Simulation summary

Q: What does GGA-PBEsol give for AlGa3N3Sb in R3m?
A: The V/N is 15 Å³/atom.

Task: estimate the GGA-PBEsol result for Sc3Te2Se in P-3m1 (uniaxial strain ∥ [0001]: -4.5%).
Answer: V/N 23 Å³/atom

Q: What does GGA-PBEsol give for GaAl2Ag3Au3Y3 in Imm2?
A: The V/N is 19 Å³/atom.

Task: estimate the PBEsol+D3(BJ) result for TlKTe2 in I4/mcm.
Answer: V/N 31 Å³/atom

Task: estimate the r2SCAN meta-GGA result for AgScO2 in P63/mmc ((0001) biaxial strain, ε = -1%).
Answer: V/N 14 Å³/atom

Task: estimate the r2SCANh result for Ga4In2As3Sb3 in P3m1.
Answer: V/N 27 Å³/atom

Task: estimate the GGA-PBEsol result for NbSbP2O10 in P4mm.
Answer: V/N 12 Å³/atom

Q: What does GGA-PBEsol give for In4GeS3 in I4/mmm (+2% uniaxial strain along [100])?
A: The V/N is 22 Å³/atom.

Q: What does HSE06 hybrid DFT give for Os3V2 in I4/mmm?
A: The V/N is 14 Å³/atom.

Q: What does r2SCAN meta-GGA give for Sn4SiGe3 in Cm (+0.5% uniaxial strain along [001])?
A: The V/N is 28 Å³/atom.

Q: What does GGA-PBEsol give for AlIn4NSb4 in R3m?
A: The V/N is 29 Å³/atom.

Task: estimate the GGA-PBEsol result for GeSi3O8 in Pmmm.
Answer: V/N 8 Å³/atom

Task: estimate the r2SCAN meta-GGA result for dilithium peroxide (LiO) in P42/mnm (under an applied pressure of 5 GPa).
Answer: V/N 9 Å³/atom
Experimentally, LiO (P63/mmc) at ambient pressure has a volume of 8.37 Å³/atom (diffraction).

Q: What does BEEF-vdW give for CsMgSbBr6 in P312 (at 6 GPa)?
A: The V/N is 32 Å³/atom.

Task: estimate the PET-OMat-S (machine-learned potential) result for BaRu2Sb2 in I4/mmm.
Answer: V/N 25 Å³/atom

Task: estimate the MS1 result for Al5InAsSb5 in P3m1 (under an applied pressure of 6 GPa).
Answer: V/N 27 Å³/atom